| crystal | symmetry | measured | theory | result |
|---|---|---|---|---|
| alpha-sodium thiophosphate | - | volume = 21.44 Å³/atom (300 K, diffraction) | HSE06 | average volume per atom 21.6 A^3/atom |
| Sc$_{3}$LiC$_{4}$ | #71 | - | r²SCAN | total magnetic moment per atom 0.00 μB per atom |